First-principles data

[SevenNet-0 (machine-learned potential)] Sn3Ge4C in P3m1, biaxially strained by -0.75% in the (10-10) plane: volume = 23.9 Å³/atom
[PBE] Sc5In3N8 in Pmm2: volume = 12.1 Å³/atom
[LDA] SrCaRu2O6 in I-42m: magnetic moment = 0.25 μB/atom
[SevenNet-l3i5 (machine-learned potential)] InGa2AlS6 in R3: volume = 19.5 Å³/atom
[PBEsol] Sr2HfTiO6 in Amm2, biaxially strained by +3% in the (001) plane (remark: doubtful): hole mass (harmonic mean over directions) = 1.554 m_e
[PBEsol] rocksalt lead(II) telluride, uniaxial strain ∥ [001]: -2.4%: density = 8.560 g/cm³, mean distance to the nearest neighbour = 3.138 Å, shortest distance from Pb to its first shell of neighbours = 3.138 Å, longest distance from Pb to its first shell of neighbours = 3.217 Å, mean transverse strain = 0.073 % [experiment: unstrained PbTe (Fm-3m): density 8.16 g/cm³ (300 K)]
[LDA] Se5Te in C2, +3% biaxial strain in the (010) plane: energy relative to the unstrained cell = 11.23 meV/atom, mean in-plane stress, positive in tension = 2.317 GPa
[PBEsol] NiSnSb2 in R3m: volume = 27.7 Å³/atom
[SevenNet-l3i5 (machine-learned potential)] AgAu3S8 in Amm2 (remark: doubtful: it includes the strain energy of another functional's geometry): formation energy = 0.21 eV/atom
[PBE] NaAuO2 in P-1, on the lattice of NaMnO2: electron effective mass = 0.68 m_e
[PBE] CoFe3 in P4/mmm, +1.5% equibiaxial strain in (001), other strain components zero: magnetic moment = 2.30 μB/atom [experiment: unstrained Fe0.75Co0.25 (alloy, Im-3m): saturation moment per atom 2.45 μB (magnetization)]
[PBEsol] BAl5N5P in P3m1, [0001] axis strained by +2.4%, remaining dimensions unchanged: electron effective mass = 0.64 m_e
[SevenNet-l3i5 (machine-learned potential)] InGaAl2S6 in R3 (remark: without LO-TO splitting): highest zone-center phonon = 359 cm-1
[PET-OMat-S (machine-learned potential)] Fe5B2Si in I4/mcm, biaxially strained by -2.4% in the (001) plane: energy relative to the unstrained cell = 11.80 meV/atom, mean in-plane stress, positive in tension = -8.153 GPa
[r2SCAN] SiGe5N8 in R-3m, under +6.75% shear between [11-20] and [1-100]: theoretical band gap = 1.97 eV
[PET-MAD-S 1.6 (machine-learned potential)] Al2AsSb in P-4m2, uniaxial strain ∥ [110]: +1%: lowest optical phonon at the zone centre (negative if imaginary) = 82.76 cm⁻¹
[PBEsol] Co3InPbS2 in R-3m, biaxially strained by -1.5% in the (0001) plane: strain normal to the (0001) plane = 0.887 %
[SevenNet-l3i5 (machine-learned potential)] TaVO4 in Cmmm: volume = 11.5 Å³/atom
[r2SCAN] PtPd3Si4 in Pm, biaxially strained by +2.4% in the (010) plane: lattice constant a = 5.713 Å, lattice constant b = 3.396 Å, lattice constant c = 6.222 Å, density = 8.621 g/cm³, mean distance to the nearest neighbour = 2.452 Å, shortest distance from Si to its first shell of neighbours = 2.436 Å
[PBE] LaCuTi2O6 in P4/mmm: elastic constant C33 = 291.5 GPa, elastic constant C44 = 39.60 GPa
[GFN1-xTB (tight binding)] Mo2S3Se in P3m1 (remark: doubtful: it relaxed to a cell whose proportions differ from the given one's by over 8%): shear modulus (Hill average) = 23.63 GPa, Young's modulus (Hill average) = 61.31 GPa, elastic constant C11 = 142.0 GPa, elastic constant C12 = 38.88 GPa, elastic constant C13 = 10.58 GPa
[GFN1-xTB (tight binding)] ZrTi3O8 in Cmmm, -2.4% equibiaxial strain in (010), other strain components zero: theoretical smallest direct gap = 1.604 eV
[PBEsol] CuAu-ordered InGaP2, uniaxial strain ∥ [110]: +0.75%: volume = 22.7 Å³/atom
[GW (G₀W₀@PBE)] hexagonal lanthanum(III) chloride: theoretical smallest direct gap = 7.271 eV [experiment: band gap 7.0 eV]